{"formula": "ordered Mg0.5Zn0.5O", "sg": "P4/mmm", "case": "uniaxial [100] strain of +2%, laterally clamped", "xc": "PET-OMAD-S (machine-learned potential)", "remark": "without LO-TO splitting", "highest zone-center phonon frequency [cm-1]": 497}
{"formula": "ordered AlSe0.5S0.5", "sg": "R3m", "xc": "PBE+D3(BJ)", "lowest optical phonon at the zone centre (negative if imaginary) [cm⁻¹]": 73.68, "mean electronic relative permittivity": 6.413, "long-wavelength refractive index (mean over directions)": 2.532, "birefringence (extraordinary less ordinary index)": -0.319}
{"formula": "AuNi3", "sg": "Pmmm", "xc": "EAM (force field)", "lowest optical phonon at the zone centre (negative if imaginary) [cm⁻¹]": 90.09}
{"formula": "CsTiF3", "sg": "Pm-3m", "xc": "DFT-PBE", "density of states within about 0.2 eV of the Fermi level [states/eV per atom]": 0.701, "spin polarisation near the Fermi level [%]": 100, "largest spin moment on one atom [μB]": 1.513}
{"formula": "51R-silicon carbide", "sg": "R3m", "case": "ε_biax = +4.5% in the (0001) plane", "lab value": "unstrained SiC (4H, P63mc): band gap = 3.27 eV", "xc": "DFT-PBE", "calculated band gap [eV]": 1.70}
{"formula": "In2Ga2Sb3F3", "sg": "R3", "xc": "PET-MAD-S 1.6 (machine-learned potential)", "formation energy [eV/atom]": -0.93}
{"formula": "Pb3Hf2SnO9", "sg": "P4mm", "xc": "DFT-PBEsol", "mean electron effective mass [m_e]": 0.33}
{"formula": "ordered Cd0.5Hg0.5S", "sg": "P3m1", "xc": "DFT-PBEsol", "volume [Å³/atom]": 25.2}
{"formula": "Ba2TiSnO6", "sg": "Fm-3m", "case": "ε_biax = +2.25% in the (110) plane", "xc": "PET-OMAD-S (machine-learned potential)", "volume [Å³/atom]": 13.7}
{"formula": "Al3P2Sb", "sg": "P3m1", "xc": "PET-OMat-S (machine-learned potential)", "lowest optical phonon at the zone centre (negative if imaginary) [cm⁻¹]": 57.95}
{"formula": "In3GaSe4", "sg": "P3m1", "xc": "PBE+D3(BJ)", "shear modulus (Hill average) [GPa]": 15.91, "Young's modulus (Hill average) [GPa]": 40.05, "elastic constant C11 [GPa]": 68.08, "elastic constant C12 [GPa]": 21.89, "elastic constant C13 [GPa]": 12.47}
{"formula": "La4HfZr2O12", "sg": "R-3", "case": "-1% uniaxial strain along [11-20]", "xc": "DFT-PBEsol", "calculated band gap [eV]": 4.05}
{"formula": "TiSSe", "sg": "P-6m2", "case": "using the MoSSe cell parameters", "xc": "r²SCAN+rVV10", "calculated band gap [eV]": 0.00}
{"formula": "CuAlO2", "sg": "I-42d", "case": "+1.6% biaxial strain in the (001) plane", "lab value": "unstrained CuAlO2 (R-3m): volume = 10.04 Å³/atom (diffraction)", "xc": "rigid-ion Morse (force field)", "volume [Å³/atom]": 9.3}
{"formula": "Zn3SiTe", "sg": "Pmmm", "xc": "MACE-MPA-0 (machine-learned potential)", "remark": "doubtful: it relaxed to a cell whose proportions differ from the given one's by over 8%", "formation energy [eV/atom]": 0.15}
{"formula": "Hf2ZrVSe8", "sg": "P-3m1", "xc": "r²SCAN+rVV10", "remark": "doubtful: it includes the strain energy of another functional's geometry", "formation energy [eV/atom]": -1.34}
{"formula": "HfZrTiN3", "sg": "Imm2", "case": "+1.5% uniaxial strain along [100], other dimensions held", "xc": "AM05", "density of states within about 0.2 eV of the Fermi level [states/eV per atom]": 0.381}
{"formula": "CuSbBr4", "sg": "P2/m", "xc": "DFT-r2SCAN", "remark": "doubtful", "hole mass (harmonic mean over directions) [m_e]": 1.113}
{"formula": "W3SiC4", "sg": "P-43m", "xc": "DFT (LDA)", "density of states within about 0.2 eV of the Fermi level [states/eV per atom]": 0.514}
{"formula": "ordered HfSe0.5Te1.5", "sg": "Pm", "xc": "PET-MAD-S 1.6 (machine-learned potential)", "formation energy [eV/atom]": -1.14}
{"formula": "TaMo2", "sg": "I4/mmm", "xc": "DFT-r2SCAN", "volume [Å³/atom]": 16.4}
{"formula": "RhRuZn2", "sg": "Fm-3m", "xc": "DFT-PBEsol", "lowest optical phonon at the zone centre (negative if imaginary) [cm⁻¹]": 143.3}
{"formula": "NiFePBr", "case": "sheet, +0.8% uniaxial strain in its plane, at right angles to a shortest lattice vector", "xc": "PET-OMat-S (machine-learned potential)", "energy relative to the unstrained cell [meV/atom]": 0.237, "uniaxial stress, positive in tension [N/m]": 0.294}
{"formula": "water", "sg": "P42nm", "case": "+3.6% [001] uniaxial strain", "lab value": "unstrained H2O (R-3): volume = 8.45 Å³/atom (diffraction)", "xc": "SevenNet-l3i5+D3(BJ) (machine-learned potential)", "volume [Å³/atom]": 6.2}
{"formula": "YScInN3", "sg": "Imm2", "xc": "PET-OMat-S (machine-learned potential)", "formation energy [eV/atom]": -1.13}
{"formula": "RbBi", "sg": "P4/mmm", "xc": "PBE+D3", "density of states within about 0.2 eV of the Fermi level [states/eV per atom]": 0.410, "mean Fermi velocity [10⁵ m/s]": 9.363}
{"formula": "ordered Ga0.25Al0.75As", "sg": "Amm2", "case": "-1.5% [100] uniaxial strain", "lab value": "Ga0.25Al0.75As (alloy, F-43m): refractive index = 3.027 (film, at 1550 nm, m-line grating coupling)", "xc": "DFT-PBEsol", "remark": "doubtful", "long-wavelength refractive index (mean over directions)": 3.229}
{"formula": "beta-gallium nitride", "case": "ε_biax = -2.4% in the (110) plane", "lab value": "unstrained GaN (F-43m): highest zone-centre phonon = 552 cm⁻¹", "xc": "GFN1-xTB (tight binding)", "remark": "without LO-TO splitting", "highest zone-center phonon frequency [cm-1]": 440}
{"formula": "delta′-niobium nitride", "xc": "DFT-PBE", "density of states within about 0.2 eV of the Fermi level [states/eV per atom]": 0.205, "mean Fermi velocity [10⁵ m/s]": 4.502}
{"formula": "Cs2Sn2Br3I3", "sg": "Pmmm", "case": "ε_biax = -1.5% in the (001) plane", "xc": "DFT-PBE", "lattice constant a [Å]": 5.798, "lattice constant b [Å]": 6.055, "lattice constant c [Å]": 12.70, "density [g/cm³]": 4.184, "mean distance to the nearest neighbour [Å]": 3.236, "shortest distance from Cs to its first shell of neighbours [Å]": 4.193}
{"formula": "HfZr2NbN4", "sg": "R3m", "case": "-1.5% [0001] uniaxial strain", "xc": "MACE-MPA-0 (machine-learned potential)", "volume [Å³/atom]": 11.7}
{"formula": "CdSnS2", "sg": "P4mm", "case": "at 2 GPa", "xc": "rev-vdW-DF2", "mean Fermi velocity [10⁵ m/s]": 4.110}